DFT results

Task: estimate the r2SCAN result for CdHg5S5Se (space group No. 156).
Answer: volume 26.6 Å³ per atom

Q: What does AM05 give for Mg2LaTaO6 (space group No. 148) (remark: doubtful)?
A: The hole mass (harmonic mean over directions) is 2.580 m_e.

Task: estimate the r2SCAN result for SrCaIrGaO6 (space group No. 8) (under uniaxial strain of -1% in the [001] direction).
Answer: largest spin moment on one atom 1.102 μB, energy relative to the unstrained cell 0.854 meV/atom and uniaxial stress, positive in tension -2.143 GPa

Task: estimate the HLE16 result for KNa2P (space group No. 160).
Answer: calculated smallest direct gap 1.204 eV

Task: estimate the HSE06+D3 result for α-krypton difluoride (under 0.5 GPa pressure) (remark: doubtful).
Answer: hole mass (harmonic mean over directions) 3.741 m_e

Task: estimate the rev-vdW-DF2 result for TiNbGa2As2 (space group No. 99).
Answer: density of states within about 0.2 eV of the Fermi level 0.495 states/eV per atom

Q: What does PBEsol give for Pb2NbIrO6 (space group No. 225)?
A: The density is 10.42 g/cm³, the mean distance to the nearest neighbour is 2.150 Å, the lattice constant a is 7.975 Å and the mean distance from the Pb site to its 12 nearest neighbours is 2.820 Å.

Task: estimate the EV93 result for CuInSnSe4 (space group No. 74).
Answer: onset of strong absorption (10 per μm) 1.552 eV, reflectance at 589 nm 30.57 %, refractive index at 589 nm 3.329, extinction coefficient at 589 nm 0.663, refractive index at 193 nm 1.651 and extinction coefficient at 193 nm 2.141

Task: estimate the r2SCAN result for FeCo9Pt2 (space group No. 156).
Answer: net magnetic moment 1.64 μB per atom

Task: estimate the r2SCAN result for BiSbTe (space group No. 62).
Answer: bulk modulus 21 GPa

Task: estimate the HSE06 result for Li2HgSiS2Se2 (space group No. 42).
Answer: formation energy -0.89 eV per atom

Q: What does HSE06 give for Ta2In3 (space group No. 83)?
A: The volume is 19.9 Å³ per atom.

Q: What does TASK give for Cd2LuSbO6 (space group No. 12) (at the lattice parameters of Ca2LuSbO6)?
A: The mean electron effective mass is 0.30 electron masses.

Q: What does HSE06 give for RbAgBr3 (space group I4/m) (remark: doubtful: it includes the strain energy of another functional's geometry)?
A: The formation energy is -0.97 eV per atom.

Task: estimate the PET-OMat-S (machine-learned potential) result for Co2Ir3Al4 (space group No. 47).
Answer: lowest optical phonon at the zone centre (negative if imaginary) -51.81 cm⁻¹

Q: What does r2SCAN give for AgHSe (space group No. 9) (remark: doubtful: it relaxed to a cell whose proportions differ from the given one's by over 8%)?
A: The hole mass (harmonic mean over directions) is 0.288 m_e and the median energy of the optical transitions is 4.916 eV.

Task: estimate the r2SCAN result for Mo4Rh8Co3Ni (space group No. 8).
Answer: lattice constant a 10.72 Å, lattice constant b 8.567 Å, lattice constant c 5.377 Å, density 11.20 g/cm³, mean distance to the nearest neighbour 2.616 Å and β of the conventional cell 120.0 °

Q: What does PBEsol give for CsY2TlTe4 (space group P-6m2)?
A: The volume is 35.3 Å³ per atom.

Q: What does rVV10 give for C16H10ZnN4O2 (space group No. 2)?
A: The hole mass (harmonic mean over directions) is 2.598 m_e.

Task: estimate the PBEsol+DMFT result for Pd2CuSn (space group No. 225).
Answer: calculated band gap 0.00 eV

Task: estimate the LDA result for Sc2Ir4SnGe (space group P4/nmm) (remark: doubtful).
Answer: density of states within about 0.4 eV of the Fermi level 0.203 states/eV per atom

Task: estimate the PBEsol result for MnNi2Zn (space group No. 166) (remark: not the ground state).
Answer: net magnetic moment 0.00 μB per atom

As measured, KO3I (P1) has a volume of 17.76 Å³/atom (diffraction).
Task: estimate the PBEsol result for rhombohedral KO3I.
Answer: volume 17.1 Å³ per atom

Q: What does TASK give for SnS2 (tin(IV) sulfide) (space group No. 166) (under 3 GPa pressure)?
A: The mean electron effective mass is 0.43 electron masses.